EAM (force field) gives gamma-TiCu (space group P4/nmm) (at 3 GPa) a V/N of 14.5 Å³ per atom. As measured, TiCu (P4/nmm) at ambient pressure has a volume of 14.22 Å³/atom (diffraction). PBE gives B1 AlN (-3% equibiaxial strain in (001)) a V/N of 8.1 Å³ per atom. Experiment gives unstrained AlN (P63mc) a volume of 10.43 Å³/atom (diffraction). PBE predicts that Rb2TeO3 (space group C2/m) has a V/N of 25.6 Å³ per atom. In the lab, Rb2TeO3 (C2/m) shows a volume of 22.73 Å³/atom (diffraction). PBE+D3(BJ) predicts that cubic GaP (P = 4 GPa) has a V/N of 19.8 Å³ per atom. Experimentally, GaP (F-43m) at ambient pressure has a volume of 20.24 Å³/atom (diffraction).